{"compound": "ZrTiNbN₃(010) surface", "space_group": "No. 44", "system": "thickness t = 8.8 Å", "method": "GGA-PBE", "remark": "doubtful: it includes the strain energy of another functional's geometry", "surface energy [J/m²]": 1.18}
{"compound": "NbW3S2Se6", "space_group": "P1", "system": "neutral W vacancy (site 1 of 3), 24-atom cell", "method": "GFN1-xTB (tight binding)", "density of states within about 0.4 eV of the Fermi level [states/eV per atom]": 0.507}
{"compound": "CrFeCoZn", "space_group": "F-43m", "method": "MACE-MPA-0 (machine-learned potential)", "formation energy [eV per atom]": 0.23}
{"compound": "ordered MgS₀.₂₅Se₀.₇₅(112̄0) surface", "space_group": "No. 187", "system": "thickness t = 6.7 Å", "method": "GGA-PBEsol", "calculated band gap [eV]": 2.34}
{"compound": "In₂GaAlSb₄", "space_group": "No. 25", "system": "substitutional Te impurity at the Sb site (next to 2 Al and 2 In), on 1 of 16 sublattice sites", "method": "PBE+D3(BJ)", "calculated gap between filled and empty levels [eV]": 0.000}
{"compound": "PtNiSiGe", "space_group": "No. 4", "method": "r²SCAN", "density of states within about 0.4 eV of the Fermi level [states/eV per atom]": 0.313}
{"compound": "Be₂Pb₂As₃P", "space_group": "No. 160", "method": "PET-OMAD-S (machine-learned potential)", "remark": "doubtful: the cell and its end members may not have kept one structure", "energy of mixing from BePbAs2 and BePbP2 in the R3m structure [meV/atom]": 11.38}
{"compound": "Li₃PS₄(100) surface", "space_group": "No. 121", "system": "thickness t = 11.1 Å", "method": "PBE0@PBE", "electron affinity [eV]": 2.64}
{"compound": "Si₄CGe₃(010) surface", "space_group": "No. 8", "system": "thickness t = 9.2 Å", "method": "GGA-PBE", "remark": "doubtful: it includes the strain energy of another functional's geometry", "surface energy [J/m²]": 0.79}
{"compound": "ZrNb3C2N2", "space_group": "P3m1", "method": "PET-OMat-S (machine-learned potential)", "elastic constant C44 [GPa]": 100.6, "Poisson's ratio (Hill average)": 0.286, "longitudinal speed of sound in a polycrystal [km/s]": 7.636, "transverse speed of sound in a polycrystal [km/s]": 4.181, "elastic Debye temperature [K]": 615.8}
{"compound": "Mo₂P₂O", "space_group": "No. 166", "method": "GGA-PBE", "density of states within about 0.2 eV of the Fermi level [states/eV per atom]": 0.558}
{"compound": "ordered GeS₀.₂Te₀.₈(010) surface", "space_group": "No. 8", "system": "thickness t = 4.1 Å", "method": "DFT-LDA", "electron affinity [eV]": 4.25}
{"compound": "ordered NiGe₀.₅Si₀.₅", "space_group": "No. 11", "method": "GGA-PBE", "density of states within about 0.2 eV of the Fermi level [states/eV per atom]": 0.287}
{"compound": "InAl₂P₃", "space_group": "No. 119", "method": "HSE06@PBE", "calculated band gap [eV]": 2.25}
{"compound": "β-FeB", "method": "GGA-PBE", "density of states within about 0.2 eV of the Fermi level [states/eV per atom]": 0.760, "spin polarisation near the Fermi level [%]": -63.33, "largest spin moment on one atom [μB]": 1.300, "measured": "ordered moment = 1.1 μB (for Fe, 4 K, magnetisation)"}
{"compound": "tsumoite (BiTe)", "system": "substitutional S impurity at the Te site (site 2 of 3), on 1 of 18 sublattice sites", "method": "r2SCAN+rVV10", "calculated gap between filled and empty levels [eV]": 0.145}
{"compound": "Ge3N4", "space_group": "I-43d", "system": "neutral N interstitial, 28-atom cell, Ge-rich", "method": "GGA-PBE", "formation energy [eV]": 3.96}
{"compound": "WRuO₄", "space_group": "No. 65", "method": "PET-MAD-S 1.6 (machine-learned potential)", "bulk modulus [GPa]": 234}
{"compound": "HfTaC2", "space_group": "R-3m", "method": "GGA-PBE", "density of states within about 0.4 eV of the Fermi level [states/eV per atom]": 0.273}
{"compound": "Sn4As3P", "space_group": "Pm-3m", "method": "GGA-PBE", "bulk modulus [GPa]": 66}
{"compound": "TiGeO4", "space_group": "Cmmm", "system": "(010) surface, 16.3 Å film", "method": "GGA-PBE", "calculated band gap [eV]": 1.04}
{"compound": "Si2CGe", "space_group": "Cm", "method": "GFN1-xTB (tight binding)", "density of states within about 0.4 eV of the Fermi level [states/eV per atom]": 0.059}
{"compound": "RuNiGe₄", "space_group": "No. 166", "system": "neutral Ru antisite on the Ni site, vs. pure elements, 24 atoms/cell", "method": "GGA-PBE", "formation energy [eV]": 0.46}
{"compound": "ordered Ba₀.₅Ca₀.₅Al₄", "space_group": "No. 65", "method": "MACE-MPA-0 (machine-learned potential)", "formation energy [eV per atom]": -0.21}